DFT results

crystal	space group	system	measured	functional	remark	result
Zr3O	R-3c	-	volume 17.83 Å³/atom (diffraction)	LDA	-	atomic volume 17.1 Å³ per atom
Zn7S2Te5	R3m	-	-	GW (G0W0 from PBE)	-	calculated energy gap 1.26 eV
VNbTaO6	P42nm	-	-	HSE	not the ground state	net magnetic moment μ 0.33 μ_B/atom
Na5AuAs2	R-3m	-	-	HSE	-	electron band mass 0.52 m_0
Al3GaN3P	Pm	-	-	PBE0	-	calculated energy gap 2.01 eV
PbTi4O9	C2	-	-	GGA-PBEsol	-	transverse wave speed c_T in a polycrystalline solid 1.957 km/s; elastic Debye temperature θ_D 276.9 K
Li2MgCl2Br2	Cmmm	-	-	vdW-DF2	-	elastic Debye temperature θ_D 234.8 K
Rb2K2SnBi2	R-3m	-	-	GGA-PBEsol	-	average DOS within approximately ±0.2 eV of the Fermi level 1.015 states/eV per atom
ordered Ag2GeS2Te0.5Se0.5	Cm	biaxially strained by +2% in the (001) plane	-	r²SCAN	-	calculated minimum direct band gap 0.770 eV
YSn3	Cmcm	at 2 GPa	-	HISS	-	average DOS within approximately ±0.2 eV of the Fermi level 0.295 states/eV per atom
La12Sn3Al	P4/mmm	-	-	PET-OMat-S (machine-learned potential)	-	atomic volume 31.8 Å³ per atom
MgZn5S6	C222	-	-	r2SCANh	-	calculated minimum direct band gap 3.587 eV
ordered In0.8Al0.2N	Cm	-	-	r²SCAN	-	atomic volume 14.4 Å³ per atom
MoBr4	C2/m	-	-	r2SCAN+rVV10	-	a 12.19 Å; b-axis lattice constant 6.929 Å; unit cell dimension c 8.613 Å; density ρ 5.080 g/cm3; mean nearest-neighbour distance 2.506 Å; conventional unit-cell parameter β 131.7 deg
PuAl2	P6/mmm	-	-	WC	not the ground state	average DOS within approximately ±0.2 eV of the Fermi level 1.489 states/eV per atom; mean Fermi velocity ⟨v_F⟩ 2.189 10⁵ m/s; DOS spin polarization near E_F 60.27 %; largest local spin magnetic moment μ_spin 4.740 Bohr magnetons
CrCo4Ga3	P4/mmm	at 4 GPa	-	PBEsol+DMFT	-	calculated energy gap 0.00 eV
Se	C222_1	-1% strain applied along the [010] axis	unstrained Se (trigonal, P3121): hole mass 1.4 m_e (density-of-states)	r2SCAN+D3(BJ)	doubtful: it relaxed to a cell whose proportions differ from the given one's by over 8%	orientationally averaged effective hole mass (harmonic average) 1.140 m_0; strain energy 0.155 meV per atom; uniaxial stress (tension positive) -0.066 GPa
CeIrGa3	I4mm	-	-	LDA	doubtful: it includes the strain energy of another functional's geometry	ΔE_f -0.60 eV atom⁻¹
B3Al5Sb7As	R3m	-	-	HSE	-	calculated minimum direct band gap 0.342 eV
Sc2TiAs3	P-3m1	-	-	MACE-MPA-0 (machine-learned potential)	-	bulk modulus 89 GPa
ScBi3Sb2Se9	P3m1	-	-	HSE06+D3	-	calculated energy gap 0.68 eV
CuNi2InSb	P3m1	-	-	GGA-PBEsol	-	average DOS within approximately ±0.2 eV of the Fermi level 0.361 states/eV per atom; G_VRH 52.64 GPa; VRH Young's modulus 139.2 GPa; C11 213.6 GPa; C12 125.2 GPa; C13 72.49 GPa
VCrMnGe	F-43m	-3.6% strain applied along the [110] axis	-	WC	doubtful	average DOS within approximately ±0.2 eV of the Fermi level 0.845 states/eV per atom; mean Fermi velocity ⟨v_F⟩ 2.020 10⁵ m/s; orbital part of the moment on the most strongly magnetic element 0.012 Bohr magnetons
NiCuGaAl	F-43m	-	-	r²SCAN	-	a 5.820 Å; density ρ 7.378 g/cm3; mean nearest-neighbour distance 2.520 Å